Calculated properties

| crystal | space group | system | method | remark | result | lab value |
|---|---|---|---|---|---|---|
| CoZnO2 | Cm | -2% biaxial strain in the (001) plane | DFT (PBEsol) | - | spin polarisation near the Fermi level -88.26 %; largest spin moment on one atom 2.495 μB; energy relative to the unstrained cell 3.379 meV/atom; mean in-plane stress, positive in tension -2.479 GPa | - |
| NiIBr | #160 | - | rev-vdW-DF2 | - | volume 26.1 Å³/atom | - |
| Hf3NbO8 | #115 | - | r²SCAN+rVV10 | - | theoretical band gap 0.00 eV | - |
| GaAl2N2As | #44 | - | DFT (PBE) | - | formation energy -0.64 eV/atom | - |
| bcc Fe | #229 | - | DFT (PBE) | - | volume 11.4 Å³/atom | volume 11.64 Å³/atom (10 K, diffraction) |
| MgGe3O4 | I4mm | - | rev-vdW-DF2 | - | density 4.377 g/cm³; mean distance to the nearest neighbour 2.018 Å; lattice constant a 5.199 Å; lattice constant c 8.595 Å; mean distance from the Ge site to its 4 nearest neighbours 2.076 Å | - |
| BaTi2HfO6 | R32 | at 6 GPa | DFT (PBEsol) | - | density of states within about 0.2 eV of the Fermi level 0.442 states/eV per atom; spin polarisation near the Fermi level 25.71 %; largest spin moment on one atom 0.481 μB | - |
| Na2Bi2S3Se | #44 | - | DFT-LDA | - | formation energy -0.90 eV/atom | - |
| MoVS4 | #187 | - | PBE+D3(BJ) | - | lattice constant a 3.143 Å; lattice constant c 11.82 Å; density 4.518 g/cm³; mean distance to the nearest neighbour 2.369 Å | - |
| stannite Cu2CoSiS4 | - | +1.6% biaxial strain in the (001) plane | DFT (PBEsol) | - | density of states within about 0.4 eV of the Fermi level 0.435 states/eV per atom; largest spin moment on one atom 1.911 μB; energy relative to the unstrained cell 2.616 meV/atom | - |
| Ba2ZrTiO6 | #123 | -3% biaxial strain in the (001) plane | DFT (PBEsol) | doubtful | hole mass (harmonic mean over directions) 1.148 m_e; energy relative to the unstrained cell 30.90 meV/atom | - |
| Al3Ga3N4As2 | #38 | at 5 GPa | PET-OMAD-S (machine-learned potential) | - | volume 14.0 Å³/atom | - |
| Ru3Ir2Co | #164 | +1.5% uniaxial strain along [0001] | PW91 | - | magnetic moment 0.24 μB/atom | - |
| Li2LaIn | Fm-3m | - | RPBE+D3 | - | density of states within about 0.2 eV of the Fermi level 0.302 states/eV per atom; mean Fermi velocity 3.640 10⁵ m/s | - |
| Nb7Co6 | #166 | +1.5% biaxial strain in the (0001) plane | DFT (PBE) | - | strain normal to the (0001) plane -1.162 % | - |
| NiO | - | sheet, -1.2% uniaxial strain in its plane, at right angles to a shortest lattice vector | RPBE | - | density of states within about 0.2 eV of the Fermi level 0.621 states/eV per atom; spin polarisation near the Fermi level -48.77 %; largest spin moment on one atom 1.017 μB; energy relative to the unstrained cell 1.483 meV/atom; uniaxial stress, positive in tension -1.150 N/m | - |